DFT results

Formula, Space group, Case, Theory, Result, measured
Heusler SnCo2Ti, -, -, PBEsol, a-axis lattice constant 6.005 Å; theoretical density 8.726 g/cc; average nearest-neighbor distance 2.600 Å, "a = 6.077 Å, density = 8.49 g/cm³ (AlCu2Mn type, X-ray density)"
Al3MgB8, Pmmm, +3.6% biaxial strain parallel to (001), PET-MAD-S 1.6 (machine-learned potential), average volume per atom 9.1 A^3/atom, -